Computed values

Experimentally, undoped Si3N4 (P31c) has an optical gap of 5.6 eV (powder, diffuse reflectance edge). Calculations on the Zn_Si defect (site 1 of 2) in alpha-trisilicon tetranitride [P31c] (1 out of 12) with r2SCAN meta-GGA yield a computed max. energy gap near EF of 4.616 eV and a computed E_LUMO − E_HOMO of 0.018 eV.
With MS-B86bl, we obtain for the Ag_Zn defect in CaCu2Zn2 [I4/mmm] (1 out of 10) (remark: doubtful: it includes the strain energy of another functional's geometry) a substitution energy E_sub of 0.20 eV.
With GAM, we obtain for the ZrFeSb (10-10) surface [P6_3mc] (slab thickness = 11.2 Å) a total magnetic moment per atom of 0.64 μB per atom.
With GGA-PBEsol, we obtain for the Sc2Ni6B (111) surface [Fm-3m] (slab thickness = 17.3 Å) a WF of 4.53 eV.